DFT (PBEsol) run on Ti6Ga2C (Fm-3m, cubic) finished: volume = 15 Å^3/atom
r2SCAN meta-GGA run on Cd10S2Te3Se5 (Pm) finished: volume = 30 Å^3/atom
DFT (PBEsol) run on PdNiCu (I4mm, tetragonal) finished: volume = 12 Å^3/atom
DFT (PBEsol) run on LuScO2 (R-3m) finished: volume = 16 Å^3/atom
MS-PBEl run on PbCdSn2S4 (C2/m, monoclinic) finished: volume = 25 Å^3/atom
Stillinger-Weber (force field) run on Zn2SeTe (I-42d) finished: volume = 26 Å^3/atom
DFT (PBEsol) run on V2Co3 (P2_1/m, monoclinic) finished: volume = 11 Å^3/atom
r2SCAN meta-GGA run on Ti3CuZn2 (P4/mmm, tetragonal) finished: volume = 15 Å^3/atom
DFT (PBEsol) run on Pd2Au2Al (I4/mmm, tetragonal) finished: volume = 15 Å^3/atom
DFT (PBEsol) run on Ti2Ru (Fmmm, orthorhombic) finished: volume = 15 Å^3/atom
MACE-MPA-0 (machine-learned potential) run on PdPtPTe3 (C2/m, monoclinic) finished: volume = 24 Å^3/atom
PET-OMat-S (machine-learned potential) run on ZrTiSi4 (P-1) finished: volume = 16 Å^3/atom
HSE06 hybrid DFT run on potassium dititanate (C2/m, monoclinic) finished: volume = 16 Å^3/atom
DFT (PBEsol) run on indium monobismuthide (Pmmn, orthorhombic) finished: volume = 29 Å^3/atom [experiment: InBi (P4/nmm): volume 29.88 Å³/atom (diffraction)]
r²SCAN0 run on RbKZnGe (Amm2, orthorhombic) finished: volume = 33 Å^3/atom
DFT (PBEsol) run on Mg2Cd2SeTe3 (Amm2) finished: volume = 32 Å^3/atom
rVV10 run on TiMo3S4Se2Te2 (Cm) finished: volume = 21 Å^3/atom
DFT (PBEsol) run on Cd2Mg2STe3 (Cm, monoclinic) finished: volume = 31 Å^3/atom
r²SCAN+D3(BJ) run on In3Se4 (R-3m, rhombohedral) finished: volume = 25 Å^3/atom
HSE06 hybrid DFT run on SrVZnF6 (P312, trigonal) finished: volume = 15 Å^3/atom
r2SCAN meta-GGA run on InGa2P2As (Imm2, orthorhombic) finished: volume = 23 Å^3/atom
rev-vdW-DF2 run on BaSeS (Cmcm, orthorhombic) finished: volume = 31 Å^3/atom
DFT (PBEsol) run on YZr2Ni9 (R-3m, rhombohedral) finished: volume = 13 Å^3/atom
r²SCAN+SOC run on SrPtZn (Pnma, orthorhombic) finished: volume = 22 Å^3/atom
DFT (PBEsol) run on Ba4Ir2AlGa (Pm, monoclinic) finished: volume = 35 Å^3/atom
r2SCAN meta-GGA run on ordered In0.4Al0.6Sb (Imm2, orthorhombic) finished: volume = 32 Å^3/atom
OFR2 run on La2Y3PdPt (P-1, triclinic) finished: volume = 28 Å^3/atom
DFT (PBEsol) run on Y4Pt6ZnPdCd4 (Cm) finished: volume = 20 Å^3/atom
DFT (PBEsol) run on RhPt3 (I4/mmm) finished: volume = 15 Å^3/atom
PET-OMAD-S (machine-learned potential) run on Zr3In2Ga (P4/mmm) finished: volume = 20 Å^3/atom
HSE06 hybrid DFT run on BaCa3Co2Na2N2 (Fmmm, orthorhombic) finished: volume = 21 Å^3/atom
PET-MAD-S 1.6 (machine-learned potential) run on Sc2NiIn2Sn4 (Cmmm, orthorhombic) finished: volume = 22 Å^3/atom